Computed values

With LDA, we obtain for epsilon-gallium(II) telluride (remark: doubtful: the gap is so narrow that the bands may be crossed or inverted) a calculated band-gap energy of 0.1 eV. In experiments on GaTe (layered, C2/m), the band gap is 1.66 eV (300 K). Calculations on AgCrSe<sub>2</sub> (silver chromium diselenide) [R3m] ((0001) in-plane biaxial strain of +0.5%) with PBE0 yield a calculated band-gap energy of 1.6 eV. As measured, unstrained AgCrSe2 (ordered layered phase, R3m) has a band gap of 0.5 eV (single crystal, optical conductivity from reflectivity). With r2SCAN, we obtain for a sheet of NbWSe4 (on the lattice of NbWS4) a calculated band-gap energy of 0.0 eV. With r2SCAN0, we obtain for AlBNAs [P-6m2] (in the AlBNP lattice) (remark: doubtful: the k-mesh, or the interpolation on it, may be too coarse) a calculated band-gap energy of 1.7 eV. With PBEsol, we obtain for PtCoSi2 [Pmc21] (+2.4% uniaxial strain along [100], other dimensions held) a calculated band-gap energy of 0.0 eV. Calculations on LaScTiBiO<sub>6</sub> [Pm] with LDA yield a calculated band-gap energy of 0.0 eV. Calculations on AlTaO4 [Cmmm] (+5.4% shear strain between [100] and [001]) with HSE06@PBE yield a calculated band-gap energy of 3.7 eV. Calculations on ordered Ba<sub>0.5</sub>Ca<sub>0.5</sub>ZrO<sub>3</sub> [Cmmm] with HSE06@PBE yield a calculated band-gap energy of 5.0 eV. With LDA+U, we obtain for BaCu<sub>2</sub>O<sub>2</sub> [I4<sub>1</sub>/amd] a calculated band-gap energy of 1.8 eV. With HSE06, we obtain for ordered Mg<sub>0.5</sub>Hg<sub>0.5</sub>S [R3m] a calculated band-gap energy of 1.7 eV. With SCAN, we obtain for Y2GeSiO7 [Cm] (-1.5% uniaxial strain along [001]) a calculated band-gap energy of 4.9 eV. With PBEsol, we obtain for CsLaAl<sub>2</sub>As<sub>2</sub> [Pm] a calculated band-gap energy of 0.3 eV. Calculations on ReTaAs<sub>3</sub> [Cm] ((100) in-plane biaxial strain of +2%) with r2SCAN+rVV10 yield a calculated band-gap energy of 0.0 eV. With HSE06, we obtain for Mg2FeClBr5 [P3m1] a calculated band-gap energy of 0.0 eV. With HSEsol, we obtain for ordered Sc<sub>0.5</sub>Al<sub>1.5</sub>YN<sub>3</sub> [P3m1] (in the ScIn<sub>2</sub>Al<sub>3</sub>N<sub>6</sub> lattice) a calculated band-gap energy of 3.3 eV. Calculations on ZrTi<sub>6</sub>N<sub>7</sub> [C2/m] ((001) in-plane biaxial strain of -0.75%) with PBE yield a calculated band-gap energy of 0.0 eV.